Simulation summary

DFT-r2SCAN run on Sn₂Sc₆C (space group Fm3̄m) finished: magnetisation = 0.18 T, spin polarisation at Fermi level = 36 %
DFT-r2SCAN run on ZnMnHf₂ (space group P4/mmm) finished: reflectance (450 nm) = 51 %, reflectance (550 nm) = 51 %, reflectance (633 nm) = 51 %, reflectance (650 nm) = 52 %
r2SCAN+U run on CsMo₂O₁₃P₃ (space group P2/c) finished: elastic constant (C44) = 53.9 GPa, elastic constant (C55) = 19.9 GPa, elastic constant (C66) = 6.0 GPa, elastic constant (C15) = -9.2 GPa, elastic constant (C25) = -9.1 GPa, elastic constant (C35) = -18.6 GPa
r2SCAN+rVV10 run on K6ZnBi5 (space group Pmmn) finished: calculated band gap = 0.00 eV
DFT-r2SCAN run on AlGa₃Ti₁₂ (space group P4/mmm) finished: mean Bader basin volume (Ti) = 14.1 Å³, mean Bader basin volume (Ga) = 23.0 Å³, mean Bader basin volume (Al) = 22.2 Å³
DFT-r2SCAN run on Zn2In2F7 (space group C2/m) finished: colour CIELAB (L*) = 35, colour CIELAB (a*) = 3, colour CIELAB (b*) = -11, colour CIELAB (C*) = 11
DFT-HSE06 run on MnCuCsBr₆ (space group P1) finished: sizes of the largest moments within atomic spheres (Mn) = 3.93 μB, sizes of the largest moments within atomic spheres (Cu) = 0.54 μB, sizes of the largest moments within atomic spheres (Br) = 0.13 μB
DFT-r2SCAN run on YLaCa₂ (space group P4mm) finished: log moment slope with log volume = 0.79, hydrostatic bulk modulus = 23.2 GPa
DFT-r2SCAN run on Cu₂Se (space group P4₃2₁2) finished: volume = 16.3 Å³ per atom; vs lab value: Cu2Se (F-43m): volume 16.60 Å³/atom (diffraction)
DFT-r2SCAN run on AgOF (space group P1̄) finished: gap slope with pressure = -48.7 meV/GPa, calculated gap slope with log volume = 0.88 eV, log moment slope with log volume = 0.09, hydrostatic bulk modulus = 18.0 GPa
DFT-r2SCAN run on AlGaAg₂Sr (space group Imm2) finished: quadrupole coupling size (Ga) = 13.5 MHz, highest NQR line (Ga) = 6.80 MHz, field gradient Vzz (Al) = 0.95 ×10²¹ V/m², field gradient's asymmetry (Al) = 0.42, quadrupole coupling size (Al) = 3.38 MHz, highest NQR line (Al) = 0.983 MHz
DFT-r2SCAN run on AuMnY₂C (space group P4/mmm) finished: colour CIELAB (L*) = 73, colour CIELAB (a*) = -6, colour CIELAB (b*) = 3, colour CIELAB (C*) = 6
DFT-r2SCAN run on SnIn₂Ca₅ (space group I4/mcm) finished: interband ε2 (0.5 eV) = 38, interband ε2 (0.75 eV) = 26, interband ε2 (1 eV) = 16, interband ε2 (1.25 eV) = 17, interband ε2 (1.5 eV) = 20, interband ε2 (2 eV) = 16
DFT-r2SCAN run on CrCoSe₃ (space group Cmc2₁) finished: quadrupole coupling size (Cr) = 2.94 MHz, highest NQR line (Cr) = 1.48 MHz
DFT-r2SCAN run on Zn₆SrSi₂ (space group P4/mmm) finished: formation energy = -0.14 eV per atom
r2SCAN+rVV10 run on PtLa₆P₂Se₃ (space group C2/m) finished: elastic constant (C11) = 120 GPa, elastic constant (C12) = 39.3 GPa, elastic constant (C13) = 44.5 GPa, elastic constant (C22) = 122 GPa, elastic constant (C23) = 65.7 GPa, elastic constant (C33) = 114 GPa